Calculated properties

VMn3Se6 (No. 148), (0001)-plane biaxial strain: -0.8%; r2SCAN; (0001) out-of-plane strain: 0.742 %
C4H10Cl2N6O4Zn (No. 14); PBEsol; static k value: 5.8
Hf2SnO (No. 43), at a pressure of 6 GPa; r2SCAN; D(E) averaged from about 0.2 eV below to about 0.2 eV above EF: 0.226 states/eV per atom
C17H10FN3O2 (P-1); rMS-RPBEl; calculated smallest valence-to-conduction band gap at the same k-point: 2.363 eV
Ni2CoAl3 (No. 156); PBEsol; K0: 145 GPa
KLaHf2O6 (No. 225); MACE-MPA-0 (machine-learned potential); structural energy difference relative to the Amm2 form: 88.39 meV/atom
V3MoC4 (P4/mmm); HSEsol; volume: 8.9 Å3/atom
CoPd3Au2Sn8 (No. 6); GAM (remark: doubtful: it includes the strain energy of another functional's geometry); formation energy per atom: -0.13 eV atom⁻¹
CrInTe4 (No. 10), under uniaxial strain of -4.5% in the [010] direction; r2SCAN; calculated bandgap energy: 0.00 eV
ZrTa6C7 (No. 12), (001)-plane biaxial strain: +3%; r2SCAN; maximum distance from Zr to its first-shell neighbors: 2.358 Å; (001) out-of-plane strain: -1.772 %
InAl2C (No. 166); PBEsol; formation energy per atom: 0.03 eV atom⁻¹
C6H4Br2O2Se (No. 7), at a pressure of 1 GPa; CHGNet 0.3.0+D3(BJ) (machine-learned potential); volume: 12.5 Å3/atom; vs observed: C6H4Br2O2Se (Pc) at ambient pressure: volume = 13.96 Å³/atom (120 K, diffraction)
Si3Ge7 (No. 119); r2SCAN; calculated smallest valence-to-conduction band gap at the same k-point: 0.550 eV
Nb3Ru2Mo2 (No. 166); PBEsol; volume: 15.6 Å3/atom
Cd2Mg3S3Se2 (No. 44), (010)-plane biaxial strain: +1.6%; RS-DDH; calculated bandgap energy: 3.29 eV
Sc2Fe2CSn2 (No. 12), without spin polarization; PBEsol; D(E) averaged from about 0.4 eV below to about 0.4 eV above EF: 0.820 states/eV per atom; ΔE relative to the FM-initialized calculation: 26.54 meV per Fe atom
Zn3Ga2Se6 (No. 146), (10-10)-plane biaxial strain: +2%; r2SCAN; conduction-band effective mass: 0.17 m_e
ScMnGe (No. 129); SevenNet-l3i5 (machine-learned potential); volume: 16.9 Å3/atom
Cd3Mg2STe4 (No. 8); PBEsol (remark: doubtful); mh* (harmonic average over directions): 0.280 m_e
Fe6In2SnPb3 (Imm2), at 9 GPa; PBEsol+DMFT (remark: not the ground state); long-time d-shell moment in the paramagnet (maximum over sites): 1.643 μ_B; largest instantaneous d-shell magnetic moment: 2.224 μ_B; mass enhancement m*/m: 4.280
HfPtGe (Pnma), on the lattice of WPtGe; r2SCAN; elastic Debye temperature θD: 340.0 K
Sr3CoZnO6 (No. 167), without spin polarization; PBEsol; calculated bandgap energy: 0.00 eV
Mn2GeCl6 (No. 12), parallel spin alignment; r²SCAN+rVV10; net magnetization: 1.11 Bohr magnetons per atom
gold (No. 225); LDA; calculated bandgap energy: 0.00 eV; vs observed: band gap = 0 eV (a metal, no gap)
Ir5Co (Amm2), spins up-up-down-down; BLYP; D(E) averaged from about 0.4 eV below to about 0.4 eV above EF: 1.433 states/eV per atom; maximum local spin moment: 1.566 μ_B
Ru3Cu2Si5 (R-3m); r2SCAN; formation energy per atom: -0.13 eV atom⁻¹
YPt2Ge2 (No. 129); HISS+SOC; D(E) averaged from about 0.2 eV below to about 0.2 eV above EF: 0.428 states/eV per atom
Hf3S5Se (No. 146); r²SCAN+rVV10; conduction-band effective mass: 0.59 m_e
HgSe (P3221), +2.4% uniaxial strain along [1-100], other dimensions held; DD-r²SCANH; calculated bandgap energy: 2.26 eV; vs observed: unstrained HgSe (F-43m): band gap = 0.0 eV (zero-gap material)
NbMoW5 (Cm); MACE-MPA-0 (machine-learned potential); volume: 16.3 Å3/atom
Si2C3 (Imma), +2.4% biaxial strain in the (010) plane; GFN1-xTB (tight binding); elastic strain energy: 27.15 meV/atom; average in-plane stress (σxx + σyy)/2 (tensile > 0): 15.36 GPa
CoMnF6 (R-3); HSE06; net magnetization: 0.00 Bohr magnetons per atom